DFT results

Crystal, Symmetry, Case, Method, Remark, Result, experiment
ScAl, "Fd-3m, no. 227", -, GGA-PBEsol, -, density 3.150 g/cm³; mean nearest-neighbor separation 2.910 Å; lattice parameter a 6.720 Å; average Sc-site bond length (8 nearest neighbors) 2.910 Å, -
Mn2AlGa2, Cmmm, -, DFT-LDA, -, total magnetic moment per atom 0.96 μB/atom, -
4H-SiC, -, -4.5% biaxial strain in the (0001) plane, DFT-LDA, -, calculated band-gap energy 1.70 eV, "unstrained SiC (4H, P63mc): band gap = 3.2 eV (300 K)"
K2MgHfO4, "C2/m, no. 12", -, GGA-PBEsol, doubtful, hole effective mass mh* harmonically averaged over directions 2.012 m_e, -
Ti3CN2, P-3m1, +3% shear strain between [0001] and [11-20], GFN1-xTB (tight binding), -, energy difference ΔE with respect to the unstrained lattice 2.871 meV atom⁻¹; shear stress component 3.232 GPa, -
ScTaO4, "Cmmm, no. 65", on the lattice of VTaO4, HSE03, -, calculated band-gap energy 3.91 eV, -
Ge3C, "P2/m, no. 10", -, PET-OMat-S (machine-learned potential), -, bulk elastic modulus 69 GPa, -
InGa3Al2N6, "P3m1, no. 156", -, PET-OMAD-S (machine-learned potential), without LO-TO splitting, highest optical phonon frequency at Γ 771 cm^-1, -
WMoO6, P4/mmm, -, PET-OMat-S (machine-learned potential), without LO-TO splitting, highest optical phonon frequency at Γ 940 cm^-1, -
TaZrV2Si4, "Pmm2, no. 25", -, PET-OMat-S (machine-learned potential), -, wavenumber of the lowest-lying optical phonon at the Brillouin zone centre (negative if imaginary) 48.53 cm^-1, -
Al5GaP6, "P31m, no. 157", "+1.6% biaxial strain in the (0001) plane, other dimensions held", GFN1-xTB (tight binding), -, "energy difference ΔE with respect to the unstrained lattice 5.357 meV atom⁻¹; average in-plane normal stress (+ tensile, − compressive) 2.408 GPa", -
ordered GaTe0.25Se0.5S0.25, "R3m, no. 160", -, DFT-LDA, -, average volume per atom 23.9 Å3/atom, -
Sr2PbZrO6, Fm-3m, -, WC, -, average volume per atom 14.7 Å3/atom, -
ThCr2Si2-type BaCo2As2, "I4/mmm, no. 139", spins ferromagnetic, GGA-PBE, -, lattice parameter a 3.972 Å; c-axis lattice parameter 12.58 Å; density 6.775 g/cm³; mean nearest-neighbor separation 2.545 Å, "BaCo2As2 (I4/mmm): a = 3.954, c = 12.652 Å (powder X-ray diffraction)"
LaFe3B4O12, R32, +0.75% biaxial strain in the (0001) plane, GGA-PBEsol, not the ground state, "highest spin magnetic moment among all atomic sites 4.057 μ_B; energy difference ΔE with respect to the unstrained lattice 1.123 meV atom⁻¹; average in-plane normal stress (+ tensile, − compressive) 2.616 GPa", -
ordered W0.5Mo0.5S1.5Se0.5, -, 2D sheet, DFT-LDA, doubtful, hole effective mass mh* harmonically averaged over directions 3.208 m_e, -
cubic RbNiF3, Pm-3m, -, MS2, -, highest spin magnetic moment among all atomic sites 1.714 μ_B, -
MgAl, R-3m, -, GGA-PBE, -, ΔEf 0.02 eV atom⁻¹, -
PCoO3, "P4mm, no. 99", at 5 GPa, PBE+rVV10L+U, -, calculated band-gap energy 0.00 eV, -
Fe6Zn2BN, "P4/mmm, no. 123", -, MACE-MPA-0 (machine-learned potential), -, average volume per atom 11.1 Å3/atom, -
CrVAs2Cl2, "P-6m2, no. 187", -, DFT-LDA, doubtful, DOS within ~0.4 eV of EF 0.586 states/eV per atom; highest spin magnetic moment among all atomic sites 0.745 μ_B, -
W5Ta, "Cmmm, no. 65", -, EAM (force field), -, wavenumber of the lowest-lying optical phonon at the Brillouin zone centre (negative if imaginary) 58.75 cm^-1, -
Fe3CoPdAu, "Amm2, no. 38", -, PET-OMat-S (machine-learned potential), -, ΔEf 0.03 eV atom⁻¹, -
ordered CdTe0.25S0.25Se0.5, "P3m1, no. 156", -3% biaxial strain in the (0001) plane, GGA-PBEsol, -, lattice parameter a 4.189 Å; c-axis lattice parameter 29.02 Å; density 5.778 g/cm³; mean nearest-neighbor separation 2.587 Å; shortest Cd–neighbor distance in the first coordination shell 2.508 Å; d_max from Cd to its first coordination shell 2.786 Å, -